[DFT-HSE06] B3 magnesium telluride, -0.8% biaxial strain parallel to (001): calculated smallest direct gap = 3.270 eV [observed: unstrained MgTe (F-43m): band gap = 3.6 eV]
[DFT-PBEsol] trigonal La3YSe6 (P3m1): hole mass (harmonic mean over directions) = 0.341 m_e, shear modulus (Hill average) = 15.41 GPa, Young's modulus (Hill average) = 42.20 GPa, elastic constant C11 = 83.48 GPa, elastic constant C12 = 56.67 GPa
[DFT-HSE06] orthorhombic Ba2Zn3S5 (Cmmm): formation energy = -1.20 eV per atom
[HSE12s] AgCoP (F-43m): density of states within about 0.2 eV of the Fermi level = 0.385 states/eV per atom, spin polarisation near the Fermi level = -9.25 %, largest spin moment on one atom = 2.107 μB
[rev-vdW-DF2] rhombohedral Ca2RhPt3 (R-3m): density of states within about 0.2 eV of the Fermi level = 0.421 states/eV per atom
[vdW-DF3-opt2] hexagonal BSe (boron monoselenide) (P63/mmc) (remark: doubtful: it includes the strain energy of another functional's geometry): energy relative to the R-3m structure = 1159 meV/atom
[r2SCAN+D4] trigonal TePBr (P3m1): calculated band gap = 0.92 eV
[DFT-PBEsol] tetragonal MgZn2S3 (I-4m2): lowest optical phonon at the zone centre (negative if imaginary) = 84.65 cm⁻¹, mean lattice thermal conductivity at 300 K = 15.87 W/(m K), lattice thermal conductivity across the c axis at 300 K = 17.64 W/(m K), mean lattice thermal conductivity at 300 K with a single isotope of each element = 16.48 W/(m K)
[WC] cubic BaLa3Pd (Pm-3m): formation energy = -0.11 eV per atom
[DFT (LDA)] rhombohedral ordered ZnS0.25Se0.5Te0.25 (R3m): calculated band gap = 0.00 eV
[DD-r2SCANH] InSbS4 (I-4): calculated smallest direct gap = 3.389 eV
[DFT (LDA)] WMo5 (Cmmm): density of states within about 0.2 eV of the Fermi level = 0.620 states/eV per atom
[PBEsol+D3] Ag2CuIn (F-43m): density of states within about 0.2 eV of the Fermi level = 0.272 states/eV per atom, mean Fermi velocity = 13.03 10⁵ m/s
[DFT-r2SCAN] HgBiSbF8 (Cm): mean electronic relative permittivity = 3.002, long-wavelength refractive index (mean over directions) = 1.733
[DFT-r2SCAN] tetragonal In2GaP3 (I-4m2), under an applied pressure of 2 GPa: change in volume = -2.552 %
[WC] trigonal RbNaPH (P3m1), in the KNaPH lattice: calculated smallest direct gap = 1.705 eV
[DFT-PBEsol] monoclinic Sc2CuAgSn2S6 (Cm), +2% [100] uniaxial strain, lateral dimensions fixed: lowest optical phonon at the zone centre (negative if imaginary) = 31.19 cm⁻¹
[DFT-r2SCAN] monoclinic ordered YSi0.75Ge1.25 (C2): mean distance from Si to its 3 nearest neighbours = 2.460 Å, mean distance from Ge to its 3 nearest neighbours = 2.494 Å
[DFT-r2SCAN] tetragonal Au2AgZn (P4/mmm): density = 14.27 g/cm³, mean distance to the nearest neighbour = 2.756 Å, lattice constant a = 2.987 Å, lattice constant c = 7.399 Å, mean distance from the Au site to its 13 nearest neighbours = 2.907 Å
[DFT-r2SCAN] trigonal Be3Hg5S6Se2 (P3m1): volume = 22.1 Å³ per atom
[DFT-r2SCAN] orthorhombic AlNbO4 (aluminum niobate) (Cmmm), [100] axis strained uniaxially by -3%: volume = 10.0 Å³ per atom
[DFT-r2SCAN] tetragonal CaAg2SnSe4 (I-4): lowest optical phonon at the zone centre (negative if imaginary) = 19.02 cm⁻¹, mean lattice thermal conductivity at 300 K = 0.360 W/(m K), lattice thermal conductivity along the c axis at 300 K = 0.366 W/(m K), mean lattice thermal conductivity at 300 K with a single isotope of each element = 0.361 W/(m K)
[DFT-r2SCAN] NbW2Mo5 (I4/mmm): resistivity from phonons at 300 K (in the basal plane) = 4.624 μΩ cm, resistivity from phonons at 300 K (along c) = 4.595 μΩ cm, electron-phonon coupling constant λ = 0.279, electrons' mean free path at 300 K = 18.37 nm
[DFT-PBEsol] MgLuNi2P2 (P-3m1): formation energy = -0.93 eV per atom